Calculated properties

Crystal; Symmetry; System; measured; Functional; Remark; Result
ordered YGa0.75Al0.25; Pmm2; -; -; GGA-PBEsol; -; density of states within about 0.4 eV of the Fermi level 0.874 states/eV per atom
Ti6TaSiC4; P-6m2; neutral missing tantalum atom, vs. pure elements, 48 atoms/cell; -; r²SCAN; -; formation energy 2.5 eV
Sr-Mg-In compound SrMg5In2; Immm; tin replacing indium, 1 in every 6 substituted; -; optB86b-vdW; doubtful: it includes the strain energy of another functional's geometry; substitution energy -0.5 eV
Sc-Zn-Al compound Sc4Zn3Al; R-3m; (11-20) surface, 11.7 Å slab; -; r²SCAN; -; "mean distance to the nearest neighbour 2.844 Å; distance between the film's outermost nuclei 9.705 Å; shortest distance between two atoms 2.767 Å"
Zr2Se3Te; -; neutral Se vacancy (site 1 of 3) in a sheet, 36-atom cell, from the pure elements; -; HSE; doubtful: it includes the strain energy of another functional's geometry; formation energy 3.3 eV
InAlPSb; P3m1; -; -; GGA-PBEsol; -; "density of states within about 0.4 eV of the Fermi level 0.140 states/eV per atom; shear modulus (Hill average) 25.69 GPa; Young's modulus (Hill average) 66.87 GPa; elastic constant C11 89.03 GPa; elastic constant C12 40.37 GPa; elastic constant C13 32.18 GPa"
TeSe; P212121; -; -; HSE; doubtful: it includes the strain energy of another functional's geometry; formation energy 0.2 eV/atom
In4Al3As6Sb; Cm; neutral missing arsenic atom (site 3 of 6), vs. pure elements, 42 atoms/cell; -; GGA-PBEsol; doubtful; formation energy 2.3 eV
Ta2W3S8Se2; Cm; -; -; r²SCAN+D3(BJ); -; density of states within about 0.4 eV of the Fermi level 0.219 states/eV per atom
Sc5Bi4Se (scandium bismuth selenide); I4/mmm; -; -; GGA-PBEsol; without LO-TO splitting; highest zone-center phonon frequency 239 cm-1
NiV2Se4 (nickel vanadium selenide); C2/m; -; -; SG4; -; density of states within about 0.2 eV of the Fermi level 0.804 states/eV per atom
HfZr2MoN4 (hafnium zirconium molybdenum nitride); P3m1; phosphorus replacing nitrogen (next to 3 Hf and 3 Mo), 1 in every 16 substituted; -; HSE; -; substitution energy 1.1 eV
Fe3Si; Fm-3m; -; ordered moment = 1.35 μB (DO3 ordered, for Fe, polarized neutron diffraction); WC; -; "density of states within about 0.4 eV of the Fermi level 0.932 states/eV per atom; spin polarisation near the Fermi level 24.92 %; largest spin moment on one atom 2.373 μB"
Sr2MoWO6 (strontium molybdenum tungsten oxide); C2/m; -; -; PET-OMat-S (machine-learned potential); -; "shear modulus (Hill average) 41.97 GPa; Young's modulus (Hill average) 115.3 GPa; highest zone-centre vibration of the computed cell 765.7 cm⁻¹; energy of mixing from SrMoO3 and SrWO3 in the Imma structure -58.73 meV/atom; Poisson's ratio (Hill average) 0.373; longitudinal speed of sound in a polycrystal 5.558 km/s"
MgNi3PdAg4; Imm2; -; -; EAM (force field); -; bulk modulus 113 GPa
ZrGeSiN4; I212121; bismuth replacing germanium, 1 in every 4 substituted; -; rev-vdW-DF2; doubtful; "net spin moment of the cell 0.279 μB; largest spin moment on one atom 0.054 μB"